First-principles data

Formula & Space group & System & Functional & Remark & Volume [Å³/atom] & experiment \\
\hline
F3 Mo1 N3 Te1 & Cm & - & DFT (PBEsol) & doubtful & 20.8 & - \\
As1 Ga1 In1 N1 & Pm & - & DFT (PBEsol) & - & 18.5 & - \\
α-Si$_3$N$_4$ & - & (11$\bar{2}$0) biaxial strain, ε = -0.5% & DFT (PBEsol) & - & 10.5 & unstrained Si3N4 (P31c): volume 10.49 Å³/atom (diffraction) \\
Ge11 Si4 Sn1 & Pm & - & DFT (PBE) & - & 23.7 & - \\
hexagonal CdS & - & - & revTPSS & - & 25.8 & volume 25.12 Å³/atom (diffraction) \\
Al3 Cu1 Ir1 Mo3 & P3m1 & (0001) biaxial strain, ε = -1% & PET-MAD-S 1.6 (machine-learned potential) & - & 15.4 & - \\
In5P4As & I-4m2 & -1.5% biaxial strain in the (001) plane & PBE+D4 & - & 26.0 & - \\
BaLiAgGeSe4 & I-4 & +1% uniaxial strain along [001] & WC & - & 25.9 & - \\
GeSiCSn & Pmn21 & -1% uniaxial strain along [001] & PBEsol+D3(BJ) & - & 17.7 & - \\
InGa2Al3As6 & Cm & - & PET-MAD-S 1.6 (machine-learned potential) & - & 23.7 & - \\
F3 Lu1 & P$\bar{3}$c1 & +2.4% axial strain in the [0001] direction & DFT (PBEsol) & - & 10.6 & - \\
As1 Mg2 Rb1 Se1 & I$\bar{4}$m2 & (001) biaxial strain, ε = -1% & PBEsol+D3 & - & 31.2 & - \\